Simulation summary

Cs₂PbO₃ (space group Cmc2₁, orthorhombic), uniaxial strain ε = -1% along [001] | DFT (PBE) | cell parameter a: 11.59 angstrom | b-axis lattice constant: 7.941 angstrom | lattice parameter c: 6.123 angstrom | ρ_calc: 6.140 g/cm3 | mean nearest-neighbor separation: 2.437 angstrom | shortest O–neighbor distance in the first coordination shell: 2.061 angstrom; vs observed: Cs2PbO3 (Cmc21): a = 11.32, b = 7.84, c = 6.05 Å (on the paper's own axes)
BaPI (space group Cc, monoclinic), (100) in-plane biaxial strain of -1.2% | DFT (PBEsol) | cell parameter a: 9.997 angstrom | b-axis lattice constant: 4.874 angstrom | lattice parameter c: 9.300 angstrom | ρ_calc: 4.734 g/cm3 | mean nearest-neighbor separation: 2.849 angstrom | shortest Ba–neighbor distance in the first coordination shell: 3.304 angstrom
silicon pyrophosphate (SiP₂O₇) (space group P6₃/m, hexagonal), (0001) in-plane biaxial strain of +3% | DFT (PBEsol) | cell parameter a: 4.881 angstrom | lattice parameter c: 11.96 angstrom | ρ_calc: 2.719 g/cm3 | mean nearest-neighbor separation: 1.552 angstrom | shortest O–neighbor distance in the first coordination shell: 1.522 angstrom | distance from O to its farthest first-shell neighbor: 1.569 angstrom; vs observed: unstrained SiP2O7 (AIII, monoclinic, P21/c): density = 3.046 g/cm³ (single crystal, X-ray density, X-ray diffraction)
LaYCo4Au4As4 (space group Pm), +2% uniaxial strain along [100] | DFT (PBEsol) | cell parameter a: 7.651 angstrom | b-axis lattice constant: 3.726 angstrom | lattice parameter c: 8.332 angstrom | ρ_calc: 10.92 g/cm3 | mean nearest-neighbor separation: 2.499 angstrom | shortest La–neighbor distance in the first coordination shell: 3.021 angstrom
Mn₁₀PdAg₃ (space group P6₃/mmc, hexagonal) | DFT (PBE) | cell parameter a: 7.900 angstrom | lattice parameter c: 8.576 angstrom
In₃Al₄P₃As₄ (space group R3m, rhombohedral), under 4.5 GPa pressure | DFT (PBEsol) | cell parameter a: 3.996 angstrom | lattice parameter c: 68.75 angstrom | ρ_calc: 4.428 g/cm3 | mean nearest-neighbor separation: 2.433 angstrom | shortest Al–neighbor distance in the first coordination shell: 2.398 angstrom | distance from Al to its farthest first-shell neighbor: 2.434 angstrom
HfWO₄ (space group Pc, monoclinic) | DFT (PBE) | cell parameter a: 5.063 angstrom | b-axis lattice constant: 5.069 angstrom | lattice parameter c: 5.331 angstrom | ρ_calc: 10.59 g/cm3 | mean nearest-neighbor separation: 2.059 angstrom | lattice angle β of the conventional cell: 102.2 deg
ScBiO3 (space group P63/mmc), at 9 GPa | DFT (PBE) | cell parameter a: 3.665 angstrom | lattice parameter c: 12.53 angstrom | ρ_calc: 6.880 g/cm3 | mean nearest-neighbor separation: 2.208 angstrom | average nearest-neighbor distance at the 5-coordinate Bi site: 2.194 angstrom
Mg2OsH6 (space group Fm-3m), +3% biaxial strain in the (111) plane | DFT (PBEsol) | cell parameter a: 6.711 angstrom | ρ_calc: 5.389 g/cm3 | mean nearest-neighbor separation: 1.840 angstrom | shortest Mg–neighbor distance in the first coordination shell: 2.332 angstrom | distance from Mg to its farthest first-shell neighbor: 2.409 angstrom | out-of-plane strain ε⊥ for the (111) orientation: -1.617 %; vs observed: unstrained Mg2OsH6 (K2PtCl6 type, Fm-3m): a = 6.683 Å (powder, X-ray and neutron diffraction)
IrCo3 (space group Cmc21), +0.8% biaxial strain in the (001) plane | DFT (PBE) | cell parameter a: 8.358 angstrom | b-axis lattice constant: 5.175 angstrom | lattice parameter c: 4.469 angstrom | ρ_calc: 12.68 g/cm3 | mean nearest-neighbor separation: 2.539 angstrom | shortest Co–neighbor distance in the first coordination shell: 2.537 angstrom
Ge₂STe (space group Cm, monoclinic), uniaxial strain ε = -2.4% along [100] | DFT (PBE) (remark: doubtful) | cell parameter a: 7.350 angstrom
NbWS₂Te₂ (space group P3m1, trigonal), uniaxial strain ε = +1% along [11̄00] | PBE+D3(BJ) | cell parameter a: 3.417 angstrom | lattice parameter c: 12.87 angstrom | ρ_calc: 7.650 g/cm3 | mean nearest-neighbor separation: 2.546 angstrom | shortest Nb–neighbor distance in the first coordination shell: 2.441 angstrom | distance from Nb to its farthest first-shell neighbor: 2.452 angstrom
boron nitride (BN) (space group P6̄m2, hexagonal), (0001) in-plane biaxial strain of +2% | rev-vdW-DF2 | cell parameter a: 2.563 angstrom | lattice parameter c: 6.520 angstrom | ρ_calc: 2.223 g/cm3 | mean nearest-neighbor separation: 1.479 angstrom | shortest B–neighbor distance in the first coordination shell: 1.479 angstrom | distance from B to its farthest first-shell neighbor: 1.479 angstrom; vs observed: unstrained BN (phase not stated): density = 2.3 g/cm³ (ceramic, 298 K); unstrained BN (α-BN, graphite type, P-6m2): a = 2.504, c = 6.674 Å
GeSb₂Se₄ (space group I4̄m2, tetragonal) | DFT (PBEsol) | cell parameter a: 5.648 angstrom | lattice parameter c: 11.14 angstrom | ρ_calc: 5.907 g/cm3 | mean nearest-neighbor separation: 2.790 angstrom
Pb2RuNbO6 (space group P4/mmm), at 1.5 GPa | DFT (PBEsol) | cell parameter a: 5.606 angstrom | lattice parameter c: 3.982 angstrom | ρ_calc: 9.346 g/cm3 | mean nearest-neighbor separation: 2.140 angstrom | average nearest-neighbor distance at the 12-coordinate Pb site: 2.807 angstrom
PtPdF8 (space group C2) | DFT (PBE) | cell parameter a: 9.495 angstrom | b-axis lattice constant: 6.083 angstrom | lattice parameter c: 6.704 angstrom | ρ_calc: 5.479 g/cm3 | mean nearest-neighbor separation: 1.926 angstrom | lattice angle β of the conventional cell: 134.8 deg